{"compound": "Y10Pt5Sb", "space_group": "P4/nbm", "method": "DFT (r2SCAN)", "mean atomic volume [Å^3/atom]": 24.9}
{"compound": "α-Al2S3", "method": "r2SCAN+rVV10", "mean atomic volume [Å^3/atom]": 21.4}
{"compound": "Li4Mg4Ge3Se12", "space_group": "Pc", "method": "DFT (r2SCAN)", "mean atomic volume [Å^3/atom]": 24.9}
{"compound": "Mg2PN3", "space_group": "Cc", "method": "DFT (r2SCAN)", "mean atomic volume [Å^3/atom]": 10.9, "expt.": "Mg2PN3 (Cmc21): volume = 10.87 Å³/atom (diffraction)"}
{"compound": "CaLa7Bi7TeO32", "space_group": "P1", "method": "DFT (r2SCAN)", "mean atomic volume [Å^3/atom]": 14.6}
{"compound": "perovskite SrGeO3", "method": "DFT (r2SCAN)", "mean atomic volume [Å^3/atom]": 11.0, "expt.": "SrGeO3 (C2/c): volume = 15.91 Å³/atom (293 K, diffraction)"}
{"compound": "CsThIr4Si4", "space_group": "P4/mmm", "method": "r2SCAN+rVV10", "mean atomic volume [Å^3/atom]": 20.4}
{"compound": "Sc2Hf5O13", "space_group": "P1", "method": "hybrid DFT (HSE06)", "mean atomic volume [Å^3/atom]": 11.3}
{"compound": "L12 NiAu3", "method": "DFT (r2SCAN)", "mean atomic volume [Å^3/atom]": 15.8}
{"compound": "Sm2WC2", "space_group": "P42/mnm", "method": "DFT (r2SCAN)", "mean atomic volume [Å^3/atom]": 17.0}
{"compound": "HfSn2S6", "space_group": "P-31m", "method": "r2SCAN+rVV10", "mean atomic volume [Å^3/atom]": 23.2}
{"compound": "KNb2O5", "space_group": "Cmmm", "method": "DFT (r2SCAN)", "mean atomic volume [Å^3/atom]": 12.5}
{"compound": "Cu2MgO4", "space_group": "I41/amd", "method": "r2SCAN+U", "mean atomic volume [Å^3/atom]": 11.2}
{"compound": "Hf2N2Te", "space_group": "P-3m1", "method": "DFT (PBEsol)", "mean atomic volume [Å^3/atom]": 16.0}
{"compound": "YbIrGaGe", "space_group": "Pnma", "method": "DFT (r2SCAN)", "mean atomic volume [Å^3/atom]": 18.1}
{"compound": "CdPtO3", "space_group": "Pnma", "method": "DFT (r2SCAN)", "mean atomic volume [Å^3/atom]": 11.5}
{"compound": "Cs2Th2Se5", "space_group": "Cmc21", "method": "r2SCAN+rVV10", "mean atomic volume [Å^3/atom]": 36.9}
{"compound": "YbMgHf2S6", "space_group": "C2/m", "method": "DFT (r2SCAN)", "mean atomic volume [Å^3/atom]": 22.7}
{"compound": "Ba8As2Se5", "space_group": "I4/mmm", "method": "r2SCAN+rVV10", "mean atomic volume [Å^3/atom]": 39.0}
{"compound": "MgZn3Te4", "space_group": "I-42m", "method": "DFT (r2SCAN)", "mean atomic volume [Å^3/atom]": 29.8}
{"compound": "Ti6GaC5Sb", "space_group": "P21/m", "method": "DFT (r2SCAN)", "mean atomic volume [Å^3/atom]": 12.2}
{"compound": "Ni4Zn3Ge", "space_group": "Im-3m", "method": "DFT (r2SCAN)", "mean atomic volume [Å^3/atom]": 11.7}
{"compound": "Sr2MgHfO5", "space_group": "Ima2", "method": "HSEsol", "mean atomic volume [Å^3/atom]": 14.3}
{"compound": "La2RuIr3", "space_group": "P-3m1", "method": "r2SCAN+rVV10", "mean atomic volume [Å^3/atom]": 18.8}
{"compound": "ZrTaGa4", "space_group": "Pmma", "method": "DFT (r2SCAN)", "mean atomic volume [Å^3/atom]": 16.8}
{"compound": "BaCeGd11Cu3O24", "space_group": "P1", "method": "hybrid DFT (HSE06)", "mean atomic volume [Å^3/atom]": 14.1}
{"compound": "Mg17Sb4Te11", "space_group": "Imm2", "method": "r2SCAN+rVV10", "mean atomic volume [Å^3/atom]": 32.3}
{"compound": "Cs2CdO2", "space_group": "I4/mmm", "method": "r2SCAN+rVV10", "mean atomic volume [Å^3/atom]": 27.4}
{"compound": "CuAuTlP2", "space_group": "Cmcm", "method": "DFT (r2SCAN)", "mean atomic volume [Å^3/atom]": 20.1}
{"compound": "CaPbN2", "space_group": "R-3m", "method": "r2SCAN+rVV10", "mean atomic volume [Å^3/atom]": 14.2}
{"compound": "CsSc4FeOsTe2", "space_group": "P4/mmm", "method": "DFT (r2SCAN)", "mean atomic volume [Å^3/atom]": 26.8}
{"compound": "MgWN2", "space_group": "P-6m2", "method": "DFT (r2SCAN)", "mean atomic volume [Å^3/atom]": 9.8}